Calculated properties

Experiment gives NbNiB (Cmcm) a volume of 11.41 Å³/atom (diffraction). When NbNiB (Cmcm) (compare: mixture) is calculated with GGA-PBE, the DFT-PBE atomic volume is 11.26 Å^3/atom and the ΔEf (PBE) is -0.590 eV/atom.
When CoTiO2(OH)3 (P1) (compare: mixture) is calculated with GGA-PBE, the DFT-PBE atomic volume is 8.96 Å^3/atom and the ΔEf (PBE) is -1.580 eV/atom.
When BaAg2(CN)4 (I4/mmm) (compare: mixture) is calculated with GGA-PBE, the DFT-PBE atomic volume is 21.23 Å^3/atom and the ΔEf (PBE) is 0.020 eV/atom.
When NaAlS2 (R-3m) (compare: structure) is calculated with GGA-PBE, the DFT-PBE atomic volume is 18.29 Å^3/atom and the ΔEf (PBE) is -1.184 eV/atom.